First-principles data

Fe7Ni (Pmmm), -0.75% biaxial strain in the (001) plane
functional: MACE-MPA-0 (machine-learned potential)
cell volume per atom: 12 Å³/atom

Pb4Si7C (Pm, no. 6)
functional: PBEsol
cell volume per atom: 22 Å³/atom

ordered Ga0.25Al0.75Sb0.25As0.75 (P3m1, no. 156), +2.4% biaxial strain parallel to (0001)
functional: r2SCAN
cell volume per atom: 25 Å³/atom

PdUAs2 (P4/nmm, no. 129)
functional: optB86b-vdW+U
density of states within about 0.2 eV of the Fermi energy: 1.336 states/eV per atom
spin polarization near the Fermi level: 75.33 %
maximum spin magnetic moment on a single atom: 1.295 Bohr magnetons
observed: ordered moment 1.69 μB (for U, 8.7 K, neutron diffraction)

Al5Ga2P7 (R3m, no. 160)
functional: HSE06
lattice constant a: 3.865 Å
c-axis length: 66.27 Å
mass density: 2.854 g/cc
avg. NN distance rNN: 2.366 Å
d_min(P–first shell): 2.365 Å
longest P–neighbour distance in the first coordination sphere: 2.370 Å

AsSb2Se4 (R-3m, no. 166), in the AsSb2Te4 lattice
functional: TM
remark: doubtful: a control may not isolate what it is meant to, or may not be quite as described
density of states within about 0.2 eV of the Fermi energy: 0.340 states/eV per atom

Ti6GeSb (Pm-3)
functional: OFR2
cell volume per atom: 17 Å³/atom

TaBaSbO6 (P312, no. 149)
functional: DD-RSH-CAM
calculated energy gap: 6.0 eV

Na2ZrSeO6 (R-3), +2% biaxial strain in the (0001) plane
functional: M06-HF
calculated energy gap: 11.1 eV

HfV5Cr2 (I4/mmm)
functional: r²SCAN+rVV10
formation energy: 0.2 eV/atom

Cu5AgNi (R3m, no. 160), -1% biaxial strain parallel to (0001)
functional: r2SCAN
cell volume per atom: 12 Å³/atom

ordered Zn0.2Cd0.8S0.6Se0.4 (R3m, no. 160)
functional: TASK
calculated direct band gap: 2.197 eV

ordered Ga0.5Al0.5Bi (Aem2, no. 39)
functional: PBEsol
R(589 nm): 40.26 %
RI at 589 nm: 3.527
absorption index k at 589 nm: 1.767
RI at 193 nm: 0.674
absorption index k at 193 nm: 1.996

V2Pd2GeSi (Pmc21), on the lattice of Ta2Pd2GeSi
functional: r2SCAN
avg. NN distance rNN: 2.488 Å
mean distance between the vanadium site and the 13 closest atoms: 2.919 Å

As2SeTe2 (R-3m, no. 166)
functional: r2SCAN
remark: doubtful: it includes the strain energy of another functional's geometry
formation energy: 0.0 eV/atom

MoCu2B4 (Immm), +1.5% uniaxial strain along [010]
functional: PET-OMat-S (machine-learned potential)
cell volume per atom: 9 Å³/atom